{"compound": "aluminium phosphate (AlPO4)", "space_group": "Cc", "method": "r2SCAN0", "theoretical least direct gap [eV]": 8.72, "density [g/cm³]": 2.42, "energy above competing phases [meV/atom]": 13, "expt.": "AlPO4 (berlinite, P3121): density 2.64 g/cm³"}
{"compound": "magnesium tantalum tungsten nitride (Mg2TaWN5)", "space_group": "Cm", "method": "HSE06", "theoretical least direct gap [eV]": 1.99}
{"compound": "KHSO4·H2O", "space_group": "P1", "method": "r2SCAN+rVV10", "theoretical least direct gap [eV]": 6.08}
{"compound": "barium copper rhenium oxide (Ba4Cu3ReO12)", "space_group": "R-3m", "method": "r²SCAN", "theoretical least direct gap [eV]": 1.02}
{"compound": "silver gallium tin selenide (AgGaSnSe4)", "space_group": "I-4", "method": "HSE06", "theoretical least direct gap [eV]": 1.84}
{"compound": "gadolinium gallium fluoride (GdGaF6)", "space_group": "R-3", "method": "r²SCAN", "theoretical least direct gap [eV]": 6.81}
{"compound": "lithium gallium selenide (Li5GaSe4)", "space_group": "P-42m", "method": "HSEsol", "theoretical least direct gap [eV]": 3.45, "density [g/cm³]": 3.30, "energy above competing phases [meV/atom]": 37, "expt.": "Li5GaSe4 (monoclinic Li5GaS4-type, P21/m): band gap 3.2 eV (powder, diffuse reflectance spectroscopy)"}
{"compound": "beryllium niobium nitride (Be3NbN3)", "space_group": "P63/mmc", "method": "HSE06", "theoretical least direct gap [eV]": 2.20}
{"compound": "lithium manganese oxide (Li2Mn2O3)", "space_group": "I-4m2", "method": "HSE06", "theoretical least direct gap [eV]": 3.22}
{"compound": "rubidium beryllium gold sulfide (RbBeAuS2)", "space_group": "Cccm", "method": "HSEsol", "theoretical least direct gap [eV]": 1.88, "theoretical band gap with spin-orbit coupling [eV]": 1.65, "density [g/cm³]": 5.28, "energy above competing phases [meV/atom]": 30}
{"compound": "rubidium strontium tantalum oxide (RbSrTaO4)", "space_group": "P4/nmm", "method": "HSE06", "theoretical least direct gap [eV]": 3.87, "density [g/cm³]": 6.37}
{"compound": "cesium palladium sulfide (Cs2Pd3S4)", "space_group": "Fmmm", "method": "HSE06", "theoretical least direct gap [eV]": 2.53}
{"compound": "potassium hydrogen difluoride (KHF2)", "space_group": "C2", "method": "HSE06", "theoretical least direct gap [eV]": 9.30}
{"compound": "iron oxyfluoride (FeOF)", "space_group": "Pmn21", "method": "r²SCAN", "theoretical least direct gap [eV]": 1.92}
{"compound": "potassium germanium chloride (KGeCl3)", "space_group": "P21/m", "method": "HSE06", "theoretical least direct gap [eV]": 4.51}
{"compound": "barium copper oxide (Ba2Cu3O5)", "space_group": "Imm2", "method": "r²SCAN", "theoretical least direct gap [eV]": 0.92}
{"compound": "B1 barium oxide", "method": "PBE", "theoretical least direct gap [eV]": 2.10, "expt.": "smallest direct gap 3.98 eV (NaCl type, single crystal, 2 K, direct gap at X point)"}
{"compound": "CsMnVO4", "space_group": "I-4", "method": "r2SCAN+U", "theoretical least direct gap [eV]": 3.13}
{"compound": "Rb2PbBr2Cl4", "space_group": "I4/mmm", "method": "HSE06", "theoretical least direct gap [eV]": 1.67}
{"compound": "copper gallium bromide (CuGaBr4)", "space_group": "I-4", "method": "HSE06", "theoretical least direct gap [eV]": 3.43}
{"compound": "perite (PbBiO2Cl)", "method": "HSE06+D3", "theoretical least direct gap [eV]": 3.00, "density [g/cm³]": 8.57, "energy above competing phases [meV/atom]": -72, "expt.": "optical gap 2.45 eV (at an unstated temperature, by diffuse reflectance, on a powder), density 8.16 g/cm³ (perite)"}
{"compound": "potassium silver gold iodide (K2AgAuI6)", "space_group": "C2/m", "method": "HSE06", "theoretical least direct gap [eV]": 1.15}
{"compound": "ClF3", "space_group": "P1", "method": "HSE06", "theoretical least direct gap [eV]": 4.88}
{"compound": "copper magnesium gallium sulfide (CuMg2GaS4)", "space_group": "Pmn21", "method": "HSE06", "theoretical least direct gap [eV]": 3.08}
{"compound": "LuAgF4", "space_group": "Pnma", "method": "HSE06", "theoretical least direct gap [eV]": 4.26, "density [g/cm³]": 7.66, "energy above competing phases [meV/atom]": -4}
{"compound": "silver indium sulfide (AgInS2)", "space_group": "R-3m", "method": "HSE06", "theoretical least direct gap [eV]": 0.91, "expt.": "AgInS2 (chalcopyrite, I-42d): band gap 1.9 eV (direct, at unspecified low temperature, electroreflectance)"}
{"compound": "CaZn(CO3)2", "space_group": "R-3", "method": "HSE06", "theoretical least direct gap [eV]": 7.14}
{"compound": "AgReO4", "space_group": "I-42m", "method": "HSE06", "theoretical least direct gap [eV]": 3.25}
{"compound": "CsY(SeO3)2", "space_group": "P63mc", "method": "PBE", "theoretical least direct gap [eV]": 4.34}
{"compound": "cesium titanium trichloride (CsTiCl3)", "space_group": "P63/mmc", "method": "r²SCAN", "theoretical least direct gap [eV]": 0.92}
{"compound": "Cr3OsO6(OH)2", "space_group": "C2/m", "method": "r²SCAN", "theoretical least direct gap [eV]": 0.63}
{"compound": "potassium lithium niobium oxide (KLi2NbO4)", "space_group": "P3121", "method": "r2SCANh", "theoretical least direct gap [eV]": 6.10, "density [g/cm³]": 3.24, "energy above competing phases [meV/atom]": 46}